Y-124 (Ba₂YCu₄O₈) was studied in r2SCAN+D4, where its shear modulus (isotropic average) equals 51.4 GPa, its tensile modulus (isotropic) equals 135 GPa, its Poisson coefficient ν in the isotropic approximation equals 0.315, its C11 equals 291 GPa, its C12 equals 80.2 GPa and its C13 equals 114 GPa.
tetragonal BiOBr (r2SCAN+rVV10 optimized structure) was studied in G0W0 from r2SCAN, where its calculated band-gap energy equals 3.56 eV. In experiments on it, the band gap is 2.77 eV.
cubic In1 Te1 (space group Fm-3m) was studied in LAK (remark: the same as its TO mode, since it is a metal in this method), where its LO(Γ) frequency equals 57.5 1/cm.
Within DFT-HSE06, FeB-type HfSi (space group Pnma) is found to have a length of lattice vector a of 6.883 Å, a b of 3.776 Å and a cell parameter along the c axis of 5.229 Å. Experimentally, HfSi (Pnma) has a = 6.889, b = 3.772, c = 5.223 Å (diffraction, on the paper's own axes).